First-principles data

Q: What does DFT (PBE) give for wurtzite-derived ZnSiN$_2$?
A: The lattice constant a is 5.282 Å, the lattice constant b is 6.305 Å, the lattice constant c is 5.069 Å, the density is 4.779 g/cm³ and the mean distance to the nearest neighbour is 1.827 Å.
Experimentally, it has a = 5.246, b = 6.28, c = 5.022 Å (powder XRD, on the paper's own axes).

Task: estimate the DFT (PBEsol) result for InGa$_3$P$_4$ (P$\bar{4}$m2, no. 115).
Answer: lattice constant a 3.916 Å, lattice constant c 11.13 Å, density 4.357 g/cm³ and mean distance to the nearest neighbour 2.384 Å